First-principles data

Calculations on Zr$_{3}$TiGaAl$_{3}$ (Pm) with DFT-PBE yield a ΔE$_{f}$ of -0.44 eV per atom. Calculations on La2YNbO7 (Ama2) with DFT-PBE yield a ΔE$_{f}$ of -3.36 eV per atom. Calculations on Hf$_{6}$ZrC$_{7}$ (R-3m) with DFT-PBEsol (remark: doubtful: it includes the strain energy of another functional's geometry) yield a ΔE$_{f}$ of -1.00 eV per atom. Calculations on ordered NbAs$_{0.5}$P$_{0.5}$ (Imm2) with PET-MAD-S 1.6 (machine-learned potential) yield a ΔE$_{f}$ of -0.94 eV per atom. With DFT-r2SCAN, we obtain for luzonite-type Al$_{0.25}$Ga$_{0.75}$As a ΔE$_{f}$ of -0.50 eV per atom. With SevenNet-0+D3(BJ) (machine-learned potential), we obtain for KNaNb$_{2}$O$_{6}$ (R3) a ΔE$_{f}$ of -2.47 eV per atom. Calculations on InGa5Al3Sb3As6 (P31m) with DFT-PBEsol yield a ΔE$_{f}$ of -0.24 eV per atom. Calculations on defect stannite ZnIn$_{2}$Se$_{4}$ (I-42m) with PBE+D3 (remark: doubtful: it includes the strain energy of another functional's geometry) yield a ΔE$_{f}$ of -0.63 eV per atom. Calculations on AgFeAs (P4/nmm) with DFT-PBE yield a ΔE$_{f}$ of 0.03 eV per atom. With RPBE, we obtain for Na$_{3}$Li$_{3}$ZnGa$_{2}$ (Cm) (remark: doubtful: it includes the strain energy of another functional's geometry) a ΔE$_{f}$ of -0.04 eV per atom. With r²SCAN+rVV10, we obtain for a sheet of 2H-WS$_{2}$ (thickness 1 layer) a ΔE$_{f}$ of -0.91 eV per atom. Calculations on Si5Ge4Sn (R3m) with r²SCAN+rVV10 (remark: doubtful: it includes the strain energy of another functional's geometry) yield a ΔE$_{f}$ of 0.07 eV per atom. In experiments on SnO (P4/nmm), the formation enthalpy is -1.481 eV/atom (romarchite). Calculations on alpha-SnO with SevenNet-0 (machine-learned potential) (remark: doubtful: it includes the strain energy of another functional's geometry) yield a ΔE$_{f}$ of -1.30 eV per atom. With DFT-PBE, we obtain for HfZrGeSiO$_{8}$ (I-4) a ΔE$_{f}$ of -2.77 eV per atom. With DFT-r2SCAN, we obtain for ordered Hf$_{0.8}$Zr$_{0.2}$C (Immm) a ΔE$_{f}$ of -1.16 eV per atom. With SevenNet-0 (machine-learned potential), we obtain for Fe2CoCu (Pmmm) (remark: doubtful: it relaxed to a cell whose proportions differ from the given one's by over 8%) a ΔE$_{f}$ of 0.09 eV per atom. Calculations on InAlO$_{3}$ (R32) with DFT-r2SCAN yield a ΔE$_{f}$ of -2.48 eV per atom. Calculations on Si2CGe (Pmn21) with DFT-r2SCAN (remark: doubtful: it includes the strain energy of another functional's geometry) yield a ΔE$_{f}$ of 0.15 eV per atom. With DFT-PBEsol, we obtain for Li$_{2}$RhGa (F-43m) a ΔE$_{f}$ of -0.45 eV per atom. With PET-OMat-S (machine-learned potential), we obtain for a sheet of VReSeS$_{3}$ a ΔE$_{f}$ of -0.72 eV per atom. Experimentally, Nb2N (P-31m) has a formation enthalpy of -255.6 kJ/mol (298.15 K, combustion bomb calorimetry). With DFT-PBE, we obtain for beta-Nb2N (P-31m) a ΔE$_{f}$ of -0.99 eV per atom. Calculations on AlGa$_{3}$PAs$_{2}$Sb (Cm) with MACE-MPA-0 (machine-learned potential) yield a ΔE$_{f}$ of -0.33 eV per atom. With PW91, we obtain for CoAg$_{2}$Cu (C2/m) (remark: doubtful: it includes the strain energy of another functional's geometry) a ΔE$_{f}$ of 0.39 eV per atom. Calculations on ordered Sc$_{0.6}$In$_{0.4}$N (Immm) with DFT-r2SCAN (remark: doubtful: it includes the strain energy of another functional's geometry) yield a ΔE$_{f}$ of -1.28 eV per atom.